Formula & Symmetry & System & Method & Remark & Result & measured \\
\hline
Ga3Al3N5P & Pmm2 & - & PBEsol & - & density of states within about 0.4 eV of the Fermi level 0.052 states/eV per atom & - \\
HgInGa4S8 & P-42m & - & r²SCAN & - & volume 23.5 Å³/atom & - \\
MgCdMo2O8 & P2 & - & PBEsol & doubtful & hole mass (harmonic mean over directions) 1.692 m_e & - \\
Sc2Au2Cd3 & R-3m, #166 & -2.4% (0001) biaxial strain & PET-MAD-S 1.6 (machine-learned potential) & - & energy relative to the unstrained cell 12.96 meV/atom; mean in-plane stress, positive in tension -4.282 GPa & - \\
ZrMoNi2Ge4 & P4mm, #99 & - & SevenNet-l3i5 (machine-learned potential) & doubtful: it relaxed to a cell whose proportions differ from the given one's by over 8%; without LO-TO splitting & top optical phonon 275 cm-1 & - \\
D022 VPt3 & - & -0.75% (100) biaxial strain & r²SCAN & - & volume 14.7 Å³/atom & unstrained VPt3 (I4/mmm): volume = 14.58 Å³/atom (diffraction) \\
NdOI & P4/nmm, #129 & - & rev-vdW-DF2 & - & density of states within about 0.2 eV of the Fermi level 1.721 states/eV per atom; spin polarisation near the Fermi level 100 %; largest spin moment on one atom 2.872 μB & - \\
Mn2Fe5Pd3 & P2/m, #10 & - & PBEsol & doubtful & volume 12.2 Å³/atom & - \\
YCuSTe & P21/c, #14 & - & HSE06 & - & energy of formation -1.39 eV/atom & - \\
BaSnV2O8 & P-3m1, #164 & with the lattice vectors of BaTiV2O8 & r²SCAN & - & shear modulus (Hill average) 30.03 GPa; Young's modulus (Hill average) 81.69 GPa; elastic constant C11 156.9 GPa; elastic constant C12 95.04 GPa; elastic constant C13 61.68 GPa & - \\
SrCa2Sn4 & Immm, #71 & - & r²SCAN & without LO-TO splitting & top optical phonon 189 cm-1 & - \\
Hg2AlBi5 & Cm & on the lattice of Hg2InBi5 & r²SCAN & - & density of states within about 0.2 eV of the Fermi level 0.406 states/eV per atom & - \\
ordered Si0.5Sn0.5 & P-3m1, #164 & - & GW (G₀W₀@r2SCAN) & doubtful & calculated smallest direct gap 0.827 eV & - \\
TiIrRhCd & F-43m & - & RPA@r2SCAN & - & energy of formation -0.53 eV/atom & - \\
SiTe2 & I4/mcm & at 4.5 GPa & LDA & - & density of states within about 0.2 eV of the Fermi level 0.498 states/eV per atom & - \\
K2NiF4-type Ca2SiO4 & - & pressurized to 4 GPa & DSH & - & calculated band gap 7.79 eV & - \\
Pb2Sn2HgS5 & Cm, #8 & - & PBEsol & - & volume 24.5 Å³/atom & - \\
CoPt2Cu3 & Pmmm, #47 & +1% (001) biaxial strain & r²SCAN & - & volume 13.0 Å³/atom & - \\
Sc6AsP2Sb3 & C2/m, #12 & -1.5% (010) biaxial strain & HSE12s+SOC & - & calculated band gap 0.00 eV & - \\
Ag2FeCuBi2O8 & P-4, #81 & - & OFR2 & - & density of states within about 0.4 eV of the Fermi level 0.359 states/eV per atom; spin polarisation near the Fermi level 19.82 %; largest spin moment on one atom 2.697 μB & - \\
CuTaVO6 & P-1 & P-1 order with 33% unlike pairs & HSE06 & not the ground state & calculated band gap 3.11 eV & - \\
HfSe & P63/mmc, #194 & - & HSE03 & - & volume 18.9 Å³/atom & - \\
orthorhombic FeB4 & - & +1% [010] uniaxial strain & r²SCAN & - & volume 7.2 Å³/atom & unstrained FeB4 (Pnnm): volume = 7.28 Å³/atom (diffraction) \\
Ti2Cr2AlC3 MAX phase & - & - & MACE-MPA-0 (machine-learned potential) & - & elastic constant C44 161.5 GPa; Poisson's ratio (Hill average) 0.221; longitudinal speed of sound in a polycrystal 9.015 km/s; transverse speed of sound in a polycrystal 5.394 km/s; elastic Debye temperature 809.4 K & - \\
Ca2HfBiO6 & C2/m, #12 & - & SevenNet-0 (machine-learned potential) & - & shear modulus (Hill average) 60.01 GPa; Young's modulus (Hill average) 156.1 GPa; Poisson's ratio (Hill average) 0.300; longitudinal speed of sound in a polycrystal 5.653 km/s; transverse speed of sound in a polycrystal 3.019 km/s; elastic Debye temperature 414.5 K & - \\
Nb3Ru5Ni4 & Pmmm, #47 & -3% (100) biaxial strain & HSE06 & - & density of states within about 0.4 eV of the Fermi level 0.509 states/eV per atom; energy relative to the unstrained cell 33.65 meV/atom; mean in-plane stress, positive in tension -14.46 GPa & - \\
Hf3STe5 & P3m1, #156 & - & HSE06+D3(BJ) & doubtful: it includes the strain energy of another functional's geometry & energy of formation -1.10 eV/atom & - \\
HBr3 & P21/m, #11 & - & rev-vdW-DF2 & - & volume 27.9 Å³/atom & - \\
Fe3Pt2PdNi6 & Pmm2, #25 & pressurized to 5 GPa & HSE06 & - & density of states within about 0.4 eV of the Fermi level 0.244 states/eV per atom; spin polarisation near the Fermi level -19.89 %; largest spin moment on one atom 3.623 μB & - \\
Ag3PS4 & Pmn21, #31 & +4.5% shear, axes [001] and [010] & HSE06 & - & calculated smallest direct gap 2.286 eV; energy relative to the unstrained cell 1.739 meV/atom; shear stress 0.562 GPa & unstrained Ag3PS4 (Pmn21): band gap = 2.43 eV (powder, diffuse reflectance) \\
PbCu2O3 & Cmmm, #65 & - & HISS & - & density of states within about 0.2 eV of the Fermi level 0.225 states/eV per atom & - \\
Sc2Ni6B & Fm-3m & +2.4% uniaxial strain along [110], other dimensions held & LDA & - & density of states within about 0.2 eV of the Fermi level 0.661 states/eV per atom & - \\